DFT results

When In2Ga3AsN4 (space group P1) (+0.8% uniaxial strain along [001]) is calculated with DFT-PBEsol (remark: doubtful: the gap is so narrow that the bands may be inverted), the electron effective mass is 0.03 mₑ. When PdNi3 (space group Fm-3m, No. 225) is calculated with DFT-PBEsol, the total magnetic moment per atom is 0.54 Bohr magnetons per atom. In the lab, Ni0.75Pd0.25 (alloy, Fm-3m) shows a saturation moment per atom of 0.59 μB. When AuCu2Ag (space group P3m1, No. 156) (on the lattice of AgCu2In) is calculated with DFT-PBEsol, the average distance from each atom to its closest neighbor is 2.610 angstrom and the mean distance d_avg of the 12 nearest atoms from the Au site is 2.872 angstrom. We ran DFT (LDA) on lonsdaleite (C) (space group P6_3/mmc, No. 194) and found that its Debye temperature ΘD from the average sound velocity is 2278 K. Experimentally, C (diamond, Fd-3m) has a Debye temperature of 2200 K (approximate value).